Calculated properties

We ran r2SCAN+rVV10 on ScAlN₂ (space group P4̄m2) (-2.4% biaxial strain in the (001) plane) and found that its theoretical bandgap energy is 2.53 eV. When wurtzite ZnS (-0.75% biaxial strain in the (0001) plane) is calculated with PBE0@PBE, the theoretical bandgap energy is 4.23 eV. Measurements on unstrained ZnS (2H, P63mc) find a band gap of 3.91 eV (2 K, gap at Gamma). We ran HSE06@PBE on CdIn₂S₄ (space group Fd3̄m) and found that its theoretical bandgap energy is 2.22 eV. Measurements on CdIn2S4 (Fd-3m) find a band gap of 2.3 eV (thiospinel, powder, UV-vis/NIR diffuse reflectance). When TlCl (space group Fm3̄m) is calculated with DFT-PBE, the theoretical bandgap energy is 2.44 eV. In experiments on TlCl (Pm-3m), the band gap is 3.2 eV (single crystal, luminescence excitation spectra). When TlGaPAs (space group R3m) is calculated with PBEsol0, the theoretical bandgap energy is 0.83 eV. We ran GW (G0W0 from PBE) on InAl₂N₃ (space group P3̄m1) and found that its theoretical bandgap energy is 3.64 eV. When B1 SrSe (+1.5% uniaxial strain along [001]) is calculated with MS2, the theoretical bandgap energy is 2.63 eV. Measurements on unstrained SrSe (Fm-3m) find a band gap of 3.81 eV (single crystal, optical spectra). When sulvanite Cu3NbSe4 (space group P-43m) is calculated with DFT (r2SCAN), the theoretical bandgap energy is 1.53 eV. When it is measured, the optical gap is 2.17 eV (from a Tauc plot for direct transitions, at an unstated temperature, by diffuse reflectance, on a powder). We ran revPBE+D3(BJ) on antifluorite Rb₂S (at 4 GPa) and found that its theoretical bandgap energy is 2.63 eV. We ran DFT (LDA) on B2 CsCl (at 6 GPa) and found that its theoretical bandgap energy is 4.61 eV. When CsCl (Pm-3m) at ambient pressure is measured, the band gap is 8.0 eV. When VAs (space group P6₃/mmc) is calculated with hybrid DFT (HSE06), the theoretical bandgap energy is 0.00 eV. In experiments on VAs (Pnma), the band gap is 0 eV (metallic, no gap). We ran PW91 on osbornite (TiN) and found that its theoretical bandgap energy is 0.00 eV. Measurements on TiN (Fm-3m) find a band gap of 0 eV (rock-salt (B1), a metal, no gap). We ran GW (G0W0 from PBE) on Mg₃ZnO₄ (space group Pm3̄m) and found that its theoretical bandgap energy is 4.45 eV. We ran DFT-PBEsol on TiHfCP (space group P4/mmm) and found that its theoretical bandgap energy is 0.00 eV. We ran HSE06@PBE on HgF2 (space group Fm-3m) (-1.6% uniaxial strain along [111]) and found that its theoretical bandgap energy is 2.90 eV. We ran DFT-PBE on β′-AuZn (+1% uniaxial strain along [111], other dimensions held) and found that its theoretical bandgap energy is 0.00 eV. Measurements on unstrained AuZn (CsCl type, Pm-3m) find a band gap of 0 eV (a metal, no gap). We ran GW (G0W0 from PBE) on GaAlAs₂ (space group P3m1) (at 4 GPa) and found that its theoretical bandgap energy is 1.72 eV. We ran GW (G0W0 from PBE) on GaBP₂ (space group P4̄m2) (at 3 GPa) and found that its theoretical bandgap energy is 1.03 eV. We ran HSE06@PBE on Rb2IF (space group P4/mmm) and found that its theoretical bandgap energy is 5.20 eV. When SrMg₂Sb₂ (space group P3̄m1) (+2% biaxial strain in the (0001) plane) is calculated with GW (G0W0 from PBE), the theoretical bandgap energy is 1.34 eV. When GaAlN₂ (space group R3m) is calculated with HSE06@PBE, the theoretical bandgap energy is 4.02 eV. When YScGaN₃ (space group P3m1) is calculated with PBEsol0, the theoretical bandgap energy is 2.48 eV. When Al2PAs (space group P3m1) (+1.2% biaxial strain in the (0001) plane) is calculated with GLLB-SC, the theoretical bandgap energy is 2.93 eV. When SnSi₃ (space group P4̄m2) (-1.6% uniaxial strain along [100]) is calculated with hybrid DFT (HSE06), the theoretical bandgap energy is 0.60 eV. We ran DFT (r2SCAN) on B1 NaCl and found that its theoretical bandgap energy is 6.00 eV. As measured, NaCl (Fm-3m) has a band gap of 8.5 eV (NaCl type). We ran GW (G0W0 from LDA) on C (space group Fd-3m) (at 12 GPa) and found that its theoretical bandgap energy is 5.70 eV. Measurements on C (diamond, Fd-3m) at ambient pressure find a band gap of 5.5 eV (bulk). We ran HSE06@PBE on delafossite AgInO2 (space group R-3m) and found that its theoretical bandgap energy is 1.52 eV. Experimentally, AgInO2 (R-3m) has a band gap of 2.05 eV (3-layer polytype, powder, diffuse reflectance). We ran hybrid DFT (HSE06) on CsO₃Br (space group R3m) and found that its theoretical bandgap energy is 5.51 eV. We ran HSE06@PBE on cubic perovskite CsCdF₃ and found that its theoretical bandgap energy is 5.28 eV. When LuCuS₂ (space group P3m1) is calculated with hybrid DFT (HSE06), the theoretical bandgap energy is 2.33 eV. We ran AM05 on CaCu5-type YCu₅ and found that its theoretical bandgap energy is 0.00 eV. When TaWC₂ (space group P6̄m2) is calculated with DFT-PBE, the theoretical bandgap energy is 0.00 eV.